Calculated properties

compound; space group; method; ε∞ (r2SCAN); measured
hexagonal ZnCsSb; P6_3/mmc, no. 194; r²SCAN; 9.31; -
cubic AlP; -; r²SCAN; 7.33; electronic permittivity 7.54
tetragonal PdK2H4; I4/mmm, no. 139; r²SCAN; 2.74; -
antifluorite Na2Se; Fm-3m, no. 225; r²SCAN; 3.52; -
rhombohedral TaScMg2O6; R3, no. 146; r²SCAN; 4.00; -
tetragonal CuCsF4; I4/mcm, no. 140; r²SCAN; 2.31; -
trigonal Zn2CaAs2; P-3m1, no. 164; r²SCAN; 10.80; -
cubic MgSiF6; Fm-3m, no. 225; r²SCAN; 1.81; -
trigonal Sn2BiSe2I3; P3m1, no. 156; r²SCAN; 10.44; -
monoclinic AgBS3; P2_1/c, no. 14; r²SCAN; 5.58; -
orthorhombic PtSrBaH6; Aea2, no. 41; r²SCAN; 6.75; -
orthorhombic MgLu2S4; Pnma, no. 62; r²SCAN; 5.13; -
orthorhombic NbBiO4; Pnna, no. 52; r²SCAN; 5.55; -
Ga4SeS5; P1; r²SCAN; 5.80; -
tetragonal MgNa2C4; P4_2/nmc, no. 137; r²SCAN; 2.75; -
rhombohedral Mg3Li4O5; R-3m, no. 166; r²SCAN; 2.91; -
hexagonal BaZnC2O6; P6_3/m, no. 176; r²SCAN; 2.89; -